First-principles data

Ga2CuHf (No. 63) (at a pressure of 2 GPa) was studied in HSE06 hybrid DFT, where its calculated band gap Eg equals 0.0 eV.
Within rev-vdW-DF2, SnInSe (No. 166) (lattice fixed to that of InSnTe) is found to have a calculated band gap Eg of 0.0 eV.
Within LC-ωPBE, AuCs2I3Br2 (No. 2) is found to have a calculated band gap Eg of 4.4 eV.
Within HSE06 hybrid DFT, AgH2PO4 (No. 43) is found to have a calculated band gap Eg of 4.7 eV.
Within HISS, Ga2Co4TaSc (No. 187) is found to have a calculated band gap Eg of 0.0 eV.
Within rev-vdW-DF2, ReNb2S3Se3 (No. 8) is found to have a calculated band gap Eg of 0.0 eV.
Nb4Ta2Ti (No. 12) (lattice fixed to that of TiTa2W4) was studied in r2SCAN meta-GGA, where its calculated band gap Eg equals 0.0 eV.
MoAl (No. 166) was studied in LDA (VWN), where its calculated band gap Eg equals 0.0 eV.
Within DD-RSH-CAM, ZnSe (P42/mnm) is found to have a calculated band gap Eg of 2.9 eV. When ZnSe (zincblende, F-43m) is measured, the band gap is 2.7 eV (298 K).
La3NdTe4Cl4 (Pmm2) was studied in DFT (PBEsol) (remark: doubtful: the gap is so narrow that the bands may be crossed or inverted), where its calculated band gap Eg equals 0.1 eV.
Co2Mo3Fe9 (No. 38) (at a pressure of 15 GPa) was studied in DFT (PBEsol), where its calculated band gap Eg equals 0.0 eV.
Within HSEsol, Sn4AuPd (No. 123) is found to have a calculated band gap Eg of 0.0 eV.
Within HISS, Cr3Nb7 (C2/m) is found to have a calculated band gap Eg of 0.0 eV.
Within r2SCAN0, CCl3F3Si (No. 12) (+1.6% uniaxial deformation along [100]) is found to have a calculated band gap Eg of 9.0 eV.
AlSc4SiNO8 (No. 14) (lattice fixed to that of Y4AlSiNO8) was studied in r2SCANh, where its calculated band gap Eg equals 4.9 eV.
WMo3Se8 (No. 8) was studied in r2SCANh, where its calculated band gap Eg equals 1.6 eV.
Within optPBE-vdW, C2H7ClN4O4Te (No. 2) is found to have a calculated band gap Eg of 2.2 eV.
CdAgPS4 (No. 82) (lattice fixed to that of NaCdPS4) was studied in GW (G0W0@HSE06), where its calculated band gap Eg equals 3.2 eV.
Within MS0, MnP-type WP (+0.75% uniaxial deformation along [010]) is found to have a calculated band gap Eg of 0.0 eV. Experiment gives unstrained WP (B31, Pnma) a band gap of 0 eV (a metal, no gap).
Within evGW0@r2SCAN, Pb2Sn2SSe3 (No. 156) is found to have a calculated band gap Eg of 1.3 eV.
Ge3Si2C (Cm) (at 12 GPa) was studied in HSE06 hybrid DFT, where its calculated band gap Eg equals 0.0 eV.
SnLu2O (No. 129) was studied in HSE06 hybrid DFT, where its calculated band gap Eg equals 0.0 eV.
NaLuSe2 (R-3m) (on the lattice of NaGdSe2) was studied in PBEsol+SOC, where its calculated band gap Eg equals 1.8 eV.
FeSi (No. 221) (-1.5% [001] uniaxial strain, lateral dimensions fixed) was studied in HSE06 hybrid DFT, where its calculated band gap Eg equals 0.0 eV. Experimentally, unstrained FeSi (cubic B20, P213) has a band gap of 0.07 eV (single crystal, 10 K, infrared reflectivity with Kramers-Kronig analysis).
Within r2SCAN+rVV10, ZrMo4STe9 (No. 8) is found to have a calculated band gap Eg of 0.0 eV.
Within DD-r2SCANH, C7H8Se (No. 4) (at a pressure of 1 GPa) is found to have a calculated band gap Eg of 5.4 eV.
TaNbN2 (Cm) was studied in revTPSS, where its calculated band gap Eg equals 0.0 eV.
Within r2SCAN+D3(BJ)-ATM, VSiC2 (No. 156) (+1% uniaxial deformation along [11-20]) is found to have a calculated band gap Eg of 0.0 eV.
FeCo4Ni8 (C2/m) was studied in HSE12, where its calculated band gap Eg equals 0.0 eV.
C4H16Cl6N2Pt (No. 71) (at a pressure of 2 GPa) was studied in optB88-vdW, where its calculated band gap Eg equals 2.1 eV.
Within r2SCANh, open-framework Si (Si24) is found to have a calculated band gap Eg of 1.1 eV. Measurements on Si (Cmcm) find a band gap of 1.3 eV (Si24, orthorhombic, direct, approximate value).
Within mBEEF, PbSnPd4YMg (No. 12) (at a pressure of 5 GPa) is found to have a calculated band gap Eg of 0.0 eV.